According to PET-OMAD-S (machine-learned potential), bismuth at the silicon position (BiSi) (next to 2 Ge and 2 Si) in Si₃Ge (P-4m2, no. 115) (site fraction 1/24) (remark: doubtful: the cell isn't fully relaxed) has a substitutional energy of 1.3 eV.
In experiments on Rb (Im-3m), the volume is 88.56 Å³/atom (90 K, diffraction). At the optB88-vdW level, Rb (Im-3m) shows a volume of 71 Å³/atom.
According to DFT (PBEsol), a neutral vacant germanium site (VGe) (site 8 of 9) in Ge₃Si (Cm, no. 8) (36-site supercell, μ_Si at the Si-rich limit) (remark: doubtful: it includes the strain energy of another functional's geometry) has a defect formation enthalpy ΔH_f of 2.7 eV.
According to DFT (PBEsol), neutral antisite indium on the arsenic sublattice (InAs) in zinc-blende indium arsenide (simulation box of 32 atoms) has a mean radial displacement of the defect's first coordination shell (positive outward) of 0.113 Å and a largest displacement magnitude among host-lattice atoms of 0.113 Å.
According to RPBE+D3, mercury at the indium position (HgIn) in Ga₂InN₃ (P3m1, no. 156) (site fraction 1/4) (remark: doubtful: it includes the strain energy of another functional's geometry) has a substitutional energy of 3.1 eV.
According to PBEsol+D3, MgZn₃Ge₂Si₂N₈ (P1, no. 1) (remark: doubtful: it includes the strain energy of another functional's geometry) has an enthalpy of mixing ΔH_mix from the Pc end members Mg₂GeSiN₄ and Zn₂GeSiN₄ of 3.370 meV/atom.
At the r2SCAN meta-GGA level, HfNb₂WO₈ (Pmmm, no. 47) shows an average DOS within approximately ±0.4 eV of the Fermi level of 0.451 states/eV per atom.
At the r2SCAN meta-GGA level, gallium at the aluminum position (GaAl) in Rh₃Al (P6₃/mmc, no. 194) (site fraction 1/6) shows a substitutional energy of 0.7 eV.
According to DFT (PBE), dhcp lanthanum (0001) (P6₃/mmc, no. 194) (film thickness 15.2 Å) has an E_surf of 0.7 J m-2.
In experiments on BaSnO3 (Pm-3m), the electronic permittivity is 3.39 (cubic perovskite, single crystal) and the refractive index is 1.94 (cubic perovskite, single crystal, at 1000 nm). At the DFT-LDA level, cubic barium stannate (remark: doubtful) shows an orientationally averaged electronic relative permittivity ε_r,∞ of 4.819 and an isotropically averaged refractive index n(λ → ∞) of 2.195.
According to PET-OMat-S (machine-learned potential), MoRe (10-10) (R-3m, no. 166) (film thickness 6.4 Å) has an E_surf of 2.9 J m-2.
According to PET-OMat-S (machine-learned potential), Ir₄ZnAlB₄ (C2/m, no. 12) (remark: doubtful: it relaxed to a cell whose proportions differ from the given one's by over 8%) has a volume of 11 Å³/atom.
According to DFT (PBE), Ge substituting for V in GdVO4 (I41/amd) (16.7% Ge) has a net spin magnetization integrated over the cell of 41 μB and a largest local magnetic moment (spin contribution) of 6.780 μB.
At the DFT (PBE) level, ScGa2Al3N6 (C2/m) shows a unit-cell edge length a of 5.152 Å, a unit-cell parameter b of 8.943 Å and a c lattice constant of 5.184 Å.
According to DFT (PBEsol), a neutral copper interstitial (Cuᵢ) in GeSi₃O₈ (C2, no. 5) (relative to the pure elements, supercell of 24 atoms) has a defect formation enthalpy ΔH_f of 3.1 eV.
When YNbO4 (C2/c) is measured, the band gap is 4.1 eV. According to PBE0@PBE, YNbO₄ (yttrium niobate) (P2/c, no. 13) has a calculated band gap E_g of 6.1 eV.
According to MACE-MPA-0+D3(BJ) (machine-learned potential), Sn₄S₇O (P1, no. 1) has a transverse acoustic velocity v_T in polycrystalline form of 1.964 km/s and a Θ_D (elastic) of 241.1 K.
At the DFT-LDA level, Pt₂InAs (100) (Pmn2₁, no. 31) (film thickness 5.5 Å) shows an average DOS within approximately ±0.2 eV of the Fermi level of 0.501 states/eV per atom.
In the lab, FeSb2 (Pnnm) shows a = 5.821, b = 6.51, c = 3.167 Å (marcasite, 20 K, synchrotron powder XRD, on the paper's own axes) and a density of 8.27 g/cm³ (marcasite, from X-ray cell). At the DFT (PBEsol) level, FeSb2 (Pnnm) shows a unit-cell edge length a of 5.773 Å, a unit-cell parameter b of 6.430 Å, a c lattice constant of 3.118 Å, a density ρ of 8.591 g/cm³, a mean nearest-neighbour (NN) spacing of 2.526 Å and a shortest interatomic contact of 2.526 Å.
According to DFT-LDA, Cd substituting for In (site 3 of 4) in In2SeS (P3m1) (1 in 16) has a calculated E_LUMO − E_HOMO of 0.000 eV.
At the DFT (PBEsol) level, the (010) surface of demicheleite-(I) (BiSI) (Pnma) (6.3 Å film) shows an E_surf of 0.4 J m-2.
At the HSE06+D3(BJ) level, arsenic at the sulfur position (AsS) in a sheet of SnS₂ (tin disulfide) (site fraction 1/24) shows a calculated max. energy gap near E_F of 1.185 eV, a calculated E_LUMO − E_HOMO of 0.524 eV, a net spin magnetization integrated over the cell of 1 μB and a largest local magnetic moment (spin contribution) of 0.246 μB.
At the SevenNet-0 (machine-learned potential) level, ZnSnO3 (C2/m) shows an E_f of -1.6 eV per atom.
According to DFT (PBEsol), SnPtS₄ (P2/m, no. 10) has an average electron effective mass of 0.47 m₀.
According to DFT (PBEsol), silver at the magnesium position (AgMg) in MgZn₃O₄ (P3m1, no. 156) (site fraction 1/4) has a unit-cell edge length a of 3.251 Å, a c lattice constant of 10.53 Å, an average distance from the dopant site to its 4 nearest neighbors of 2.182 Å and a ΔV_atom/V_atom of 1.657 %.
According to DFT-LDA, B2 MgAu (Pm-3m) has a calculated band gap E_g of 0.0 eV.
At the DFT-LDA level, TiTaSi₄ (C2/m, no. 12) shows an average DOS within approximately ±0.4 eV of the Fermi level of 0.420 states/eV per atom.
According to PET-MAD-S 1.6+D3(BJ) (machine-learned potential), Al₃GaSb₄ (P-43m, no. 215) has a volume of 29 Å³/atom.
At the EAM (force field) level, Co3Pt3Ni2 (R3m) shows a VRH shear modulus G of 61.64 GPa, a Young's modulus (Voigt–Reuss–Hill average) of 167.4 GPa, a C11 of 290.5 GPa, a C12 of 157.0 GPa, a C13 of 140.3 GPa and a C33 of 309.9 GPa.
According to r2SCAN meta-GGA, CoCuSn₂ (10-10) (P-3m1, no. 164) (film thickness 6.9 Å) has an E_vac − E_F of 4.4 eV.
At the AM05 level, half-Heusler HfPtGe shows an orientationally averaged electronic relative permittivity ε_r,∞ of 16.73, an isotropically averaged refractive index n(λ → ∞) of 4.090 and a linear birefringence (e-ray index minus o-ray index) of 0.000.
At the PET-OMat-S (machine-learned potential) level, YNbN2S (P-6m2) shows a VRH shear modulus G of 50.12 GPa, a Young's modulus (Voigt–Reuss–Hill average) of 135.4 GPa, a C11 of 232.6 GPa, a C12 of 156.0 GPa, a C13 of 88.73 GPa and a C33 of 240.8 GPa.